Computed values

[DFT (PBEsol)] hexagonal NW (P-6m2, No. 187), -1% biaxial strain in the (11-20) plane: atomic volume = 10.0 Å3/atom; vs measured: unstrained NW (P-6m2): volume 10.23 Å³/atom (diffraction)
[DFT (PBE)] LiNaNb2O6 (R3, No. 146), -1.6% biaxial strain in the (11-20) plane: atomic volume = 11.6 Å3/atom
[SevenNet-l3i5 (machine-learned potential)] cubic double perovskite Ba2BiO6Ta: atomic volume = 16.4 Å3/atom
[PET-OMat-S (machine-learned potential)] Co2GePt2Si3 (Pm, No. 6): atomic volume = 13.8 Å3/atom
[MACE-MPA-0 (machine-learned potential)] AlSb (F-43m), -1% uniaxial strain along [111]: atomic volume = 29.8 Å3/atom; vs measured: unstrained AlSb (F-43m): volume 28.86 Å³/atom (diffraction)
[PET-OMat-S+D3(BJ) (machine-learned potential)] marcasite-type RuSb2 (Pnnm, No. 58), -1% biaxial strain in the (001) plane: atomic volume = 20.7 Å3/atom; vs measured: unstrained RuSb2 (Pnnm): volume 21.05 Å³/atom (diffraction)
[DFT (PBEsol)] Al2NP (P3m1, No. 156), +1.2% biaxial strain in the (10-10) plane: atomic volume = 15.2 Å3/atom
[DFT (r2SCAN)] TiSi3O8 (I-42d), I212121 order: atomic volume = 18.4 Å3/atom
[PBE+D3] Zn3GeO4 (Cm), at 2 GPa: atomic volume = 12.8 Å3/atom
[DFT (PBEsol)] Al7GaN4P4 (Pm), at 6 GPa: atomic volume = 14.2 Å3/atom
[MACE-MPA-0 (machine-learned potential)] vacancy-ordered double perovskite Cl6Cs2Pb: atomic volume = 36.4 Å3/atom; vs measured: volume 31.57 Å³/atom (diffraction)
[DFT (r2SCAN)] N5RuTa4 (P-6m2, No. 187): atomic volume = 10.8 Å3/atom
[MACE-MPA-0+D3(BJ) (machine-learned potential)] Ge3N8Si2Sn (Pm, No. 6), -0.5% biaxial strain in the (010) plane: atomic volume = 12.3 Å3/atom
[DFT (PBE)] BaFeS5Sm2 (I4/mcm, No. 140): atomic volume = 22.8 Å3/atom
[DFT (PBEsol)] Al2AsGa6P7 (P3m1, No. 156), +1.5% biaxial strain in the (0001) plane: atomic volume = 21.0 Å3/atom
[PBE+U] Cr2Mo4O17Sc (P-3m1, No. 164): atomic volume = 14.0 Å3/atom
[DFT (PBEsol)] CCrPTi (Pm, No. 6): atomic volume = 11.2 Å3/atom
[MACE-MPA-0 (machine-learned potential)] AuBiCuSn (P3m1, No. 156): atomic volume = 22.8 Å3/atom
[rev-vdW-DF2] Mo3Se2Te6W (P3m1, No. 156), +4.5% biaxial strain in the (0001) plane: atomic volume = 25.7 Å3/atom
[PBE+D3(BJ)] Cl4CuIn (C2/m, No. 12): atomic volume = 23.0 Å3/atom
[MACE-MPA-0 (machine-learned potential)] Li2NbSe2 (P-4m2, No. 115) (remark: doubtful: it relaxed to a cell whose proportions differ from the given one's by over 8%): atomic volume = 20.6 Å3/atom
[PBE+D3(BJ)] ordered Rb3P0.5As0.5 (P-6m2, No. 187): atomic volume = 41.6 Å3/atom
[DFT (PBE)] Ni2Ge (Pnma): atomic volume = 12.0 Å3/atom
[DFT (r2SCAN)] Al8Co3Ni4Rh (P4/mmm, No. 123): atomic volume = 11.8 Å3/atom